Simulation summary

* GdGaTeO6 [P-31c]: GGA-PBE mean atomic volume 12.9 Å3/atom
* V₄B₅C [Cmcm, orthorhombic]: GGA-PBE mean atomic volume 8.3 Å3/atom
* BeAs₂O₆ [I4̄2m, tetragonal]: r²SCAN mean atomic volume 17.1 Å3/atom
* rock-salt BaSe [Fm-3m]: r²SCAN mean atomic volume 36.7 Å3/atom; vs experiment: volume 35.94 Å³/atom (diffraction)